CsKVF7 [Pmmn]
functional: r2SCAN+U
average volume per atom: 17.5 Å³ per atom

Cs<sub>2</sub>RbYF<sub>6</sub> [Fm-3m]
functional: PBE
average volume per atom: 23.6 Å³ per atom
experiment: volume 22.29 Å³/atom (diffraction)